formula, symmetry, case, functional, volume [Å³/atom], observed
rock-salt TiC, Fm-3m, +1.5% uniaxial strain along [001], HSE03, 10.1, unstrained TiC (Fm-3m): volume 10.13 Å³/atom (diffraction)
NbIr₂Pt, "P4/mmm, No. 123", -, DFT-PBEsol, 14.8, -
Rh₃Sn, "P6₃/mmc, No. 194", -, r2SCAN+rVV10, 15.0, -
In₂AlSbAs₂, "P3m1, No. 156", -, DFT-r2SCAN, 28.6, -
PtCuAl, "P-3m1, No. 164", -, DFT-PBEsol, 13.5, -
3R-MoS2, R3m, -, DFT (LDA), 16.8, volume 17.73 Å³/atom (diffraction)
Rb₂InBiIBr₅, "P1, No. 1", -, PET-OMat-S (machine-learned potential), 43.4, -
Y₂ZnIn, "Fm-3m, No. 225", +1.5% (110) biaxial strain, DFT-r2SCAN, 25.2, -
Li₃ClI₂, "Imm2, No. 44", -, DFT-r2SCAN, 28.3, -
CsLiTeBr₆, "P312, No. 149", -, PBEsol+D3, 36.3, -
Pd₂AuSn₂, "P3m1, No. 156", at 3 GPa, DFT-HSE06, 18.9, -
TaTiN₂, "Pmma, No. 51", -, DFT-PBEsol, 10.2, -
Zr₂GeN, "P6₃/mmc, No. 194", -, TM, 15.7, -
TaPt, "P4/nmm, No. 129", -1.5% (100) biaxial strain, DFT-HSE06, 16.4, -
Ca₂Pd₂Ru₂SiGe₃, "C2, No. 5", -, DFT-r2SCAN, 17.8, -
Al₂Te₂ClI, "P1, No. 1", -, HSE06+D3(BJ), 32.3, -